Calculated properties

* Cd4HgS4Te in Cm, +1.6% biaxial strain in the (001) plane: PBEsol calculated band gap 0.2 eV
* CrRhPd₆ in P4/mmm, No. 123: r²SCAN+rVV10 (remark: doubtful) calculated band gap 0.0 eV
* Mg$_{2}$SnCdSe$_{4}$ in C2/m, No. 12: GW (G0W0@r²SCAN) calculated band gap 1.0 eV
* BaAuO$_{2}$ in Cmmm, No. 65: HSE06 (remark: doubtful) calculated band gap 0.5 eV
* thortveitite-type scandium pyrogermanate in C2/m, No. 12, at 12 GPa: LDA calculated band gap 4.7 eV
* PtTi in Pnma, No. 62: HISS calculated band gap 0.0 eV
* V$_{3}$Te$_{2}$Se$_{4}$ in Cm, No. 8: rev-vdW-DF2 calculated band gap 0.0 eV
* Ba₂EuSb₂ in P-3m1, No. 164: WC calculated band gap 0.0 eV
* SnSi6C3Ge4 in R3m: SOGGA calculated band gap 0.0 eV
* 6R-tantalum diselenide, +1% biaxial strain in the (0001) plane, other dimensions held: HSEsol calculated band gap 0.0 eV [experimental value: unstrained TaSe2 (P63/mmc): band gap = 0 eV (a metal, no gap)]
* delafossite copper aluminum oxide in R$\bar{3}$m, No. 166: r2SCAN calculated band gap 2.2 eV
* Ta4AuHgC2 in P-6m2: HSE06 calculated band gap 0.0 eV